First-principles data

According to PBE, NiCu3 (space group R-3m) (+2% biaxial strain in the (0001) plane, other dimensions held) has a calculated band gap of 0.00 eV. Experimentally, unstrained Cu0.75Ni0.25 (alloy, Fm-3m) has a band gap of 0 eV (metallic, no gap). At the PBEsol level, C3 Si2 Ta1 (space group P3m1, trigonal) (-1.5% uniaxial strain along [0001]) shows a ⟨ε_⊥⟩ of 0.299 %. According to PBEsol, N2 V1 W1 (space group P3m1, trigonal) has a calculated band gap of 0.00 eV. According to HSE06@PBE, Al1 Ga1 In2 O1 S5 (space group Cm, monoclinic) (-3.6% uniaxial strain along [010]) has a calculated band gap of 1.19 eV. At the HSE06@PBE level, Ge1 N4 Si2 (space group Cc, monoclinic) (-0.75% biaxial strain in the (001) plane) shows a calculated band gap of 5.06 eV. According to PBEsol, rutile titanium(IV) oxide (remark: doubtful) has an ε_s of 440.1. In the lab, it shows a static permittivity of 100 (rutile, 298 K). According to LDA, ZrSi (space group Cmmm) has a density of states N(E) averaged over approximately E_F ± 0.2 eV of 0.463 states/eV per atom. According to r²SCAN, a two-dimensional structure of Bi4 Ge1 Sn1 Te8 (remark: doubtful) has an IP of 5.30 eV. According to PBEsol, Pb4 Se3 Sn2 Te3 (space group Cm, monoclinic) has a Pb-site bond distance averaged over the first neighbor shell of 3.128 Å. At the PBE0@PBE level, defect chalcopyrite mercury selenogallate (+2% biaxial strain in the (001) plane, other dimensions held) shows a calculated band gap of 2.35 eV. In the lab, unstrained HgGa2Se4 (I-4) shows a band gap of 1.95 eV. According to PBEsol, Ge1 Sc1 Si1 V1 (space group Pmc2_1, orthorhombic) (-0.8% biaxial strain in the (100) plane) has a density of states N(E) averaged over approximately E_F ± 0.2 eV of 0.388 states/eV per atom, an E(ε) − E(0) of 1.342 meV atom⁻¹ and a mean in-plane normal stress in the tension-positive convention of -1.720 GPa. At the GW (G₀W₀@PBE) level, SnS (stannous sulfide) (space group P6_3mc, hexagonal) shows a calculated band gap of 0.91 eV. When SnS (Pnma) is measured, the band gap is 1.09 eV.